DFT results

Within optB88-vdW, rock-salt NaCl [Fm-3m] (-1.5% biaxial strain in the (001) plane) (remark: without LO-TO splitting) is found to have a highest Γ-point phonon frequency of 199 cm-1. When NaCl (Fm-3m) is measured, the highest zone-centre phonon is 164 cm⁻¹ (film, far-infrared transmission).
hexagonal close-packed Re (biaxial ε∥ = +2.4%, (0001) plane) was studied in r2SCAN, where its lowest Γ-point phonon frequency excluding acoustic modes (imaginary reported as negative) equals 50.92 cm-1, its phonon-induced electrical resistivity parallel to the basal plane at 300 K equals 30.71 μΩ·cm, its 300 K lattice-scattering resistivity along c equals 21.28 μΩ·cm, its total EPC strength λ equals 1.164 and its electronic mean free path at T = 300 K equals 2.692 nm. Measurements on unstrained Re (P63/mmc) find a resistivity of 17.5 μΩ cm (single crystal, in the basal plane, 275 K) and an electron–phonon coupling constant of 0.46 (by McMillan's formula, McMillan formula from Tc and Debye temperature). Measurements on unstrained Re (hcp, P63/mmc) find a resistivity of 17.63 μΩ cm (single crystal, along c, 300 K).